Computed values

Within G0W0 from r2SCAN, O8 Ta2 Zn3 (space group No. 15) is found to have a lowest direct Eg^QP (G0W0 from r2SCAN) of 5.85 eV and an energy difference between the lowest direct and fundamental quasiparticle gaps (G₀W₀, r²SCAN starting point) of 0.05 eV. Measurements on it find a band gap of 4.5 eV (powder, UV-Vis diffuse reflectance).